First-principles data

r2SCAN+rVV10 run on ZnBeB2O5 (P-1) finished: volume = 9 A^3/atom
r²SCAN run on KNa2BN2 (I4/mmm) finished: volume = 15 A^3/atom
r2SCAN+U run on LiTi2F6 (F222) finished: volume = 14 A^3/atom
PBE run on Rb2CoO3 (Cmcm) finished: volume = 21 A^3/atom
r²SCAN run on Ru2SiAs (P21/m) finished: volume = 14 A^3/atom
r²SCAN run on CeCoAl2 (Cmcm) finished: volume = 19 A^3/atom
r²SCAN run on CsCrSnBi2 (Pm) finished: volume = 38 A^3/atom
r2SCAN+D3 run on RbSb4F13 (I4/m) finished: volume = 16 A^3/atom [measured: volume = 16.92 Å³/atom (diffraction)]
r²SCAN run on Ba2H3PO3(HPO3)2 (P1) finished: volume = 14 A^3/atom
r²SCAN run on magnesium metaborate (MgB2O4) (C222_1) finished: volume = 8 A^3/atom
r2SCAN+U run on Li2MnCrO4 (P-1) finished: volume = 9 A^3/atom
r²SCAN run on Y2Bi (I4/mmm) finished: volume = 30 A^3/atom